Cs2HgCl4 (P21/c): calculated and measured properties

Volume
- calculated, r²SCAN+rVV10: 34.39 Å³/atom
- calculated, r²SCAN: 36.38 Å³/atom
- lab: 34.84 Å³/atom (diffraction)